Simulation summary

ilmenite KSbO3, at the lattice parameters of AgSbO3 by PBE0@PBE => calculated band gap 5.26 eV
CdI2-type PtSe2 by MACE-MPA-0 (machine-learned potential) (remark: doubtful: it includes the strain energy of another functional's geometry) => energy of formation -0.35 eV per atom
GeSc2Te4 in No. 119 by LDA => volume 27.4 Å³ per atom
Al2PAs in No. 160 by PET-OMat-S+D3(BJ) (machine-learned potential) => elastic constant C44 37.54 GPa
LiAgCl2 in P4/mmm by rev-vdW-DF2 => volume 19.8 Å³ per atom
RbAgO in No. 139, -1% (100) biaxial strain by WC => volume 23.6 Å³ per atom [expt.: unstrained RbAgO (I4/mmm): volume = 23.74 Å³/atom (diffraction)]
Ba2ZrTiO6 in No. 123, +3% uniaxial strain parallel to [001] by r2SCAN (remark: doubtful) => hole mass (harmonic mean over directions) 1.336 m_e
Ba2BiTaO6 in No. 148 by SevenNet-l3i5 (machine-learned potential) (remark: doubtful: the cell is unstable against strain in DFT) => bulk modulus 125 GPa
FePtCo6 in No. 123 by PBEsol => volume 11.2 Å³ per atom
Ca2TiGeP4 in No. 82 by PET-OMAD-S (machine-learned potential) (remark: without LO-TO splitting) => top optical phonon 401 cm⁻¹
MoSSe in No. 187, -2.4% (0001) biaxial strain by r2SCAN => calculated smallest direct gap 1.265 eV
Mn3NiN in No. 221, +1.5% uniaxial strain parallel to [001] by PBEsol => spin polarisation near the Fermi level 1.07 %, largest spin moment on one atom 2.013 μB, energy relative to the unstrained cell 1.239 meV/atom, uniaxial stress, positive in tension 2.814 GPa
ZrSSe, nanosheet, +1% in-plane biaxial strain by PBEsol => mean distance to the nearest neighbour 2.594 Å, height between the outermost atoms 2.990 Å, shortest distance from Se to its first shell of neighbours 2.688 Å, longest distance from Se to its first shell of neighbours 2.688 Å
HgZnSeTe in No. 160 by PBE => bulk modulus 44 GPa
rock-salt BaS in Fm-3m by GLLB-SC => hole mass (harmonic mean over directions) 0.699 m_e
beta-SrSi2, (001) in-plane biaxial strain of +1.5%, no out-of-plane cell relaxation by PET-OMAD-S (machine-learned potential) => energy relative to the unstrained cell 3.470 meV/atom, mean in-plane stress, positive in tension 1.625 GPa